Compound, Symmetry, System, observed, Theory, Theoretical electronic band gap [eV]
Al2GaN3, P6_3mc, +0.5% biaxial strain in the (0001) plane, "Al2GaN3 (alloy, P63mc): band gap = 4.87 eV (film, optical transmittance and reflectance)", HSE06, 4.55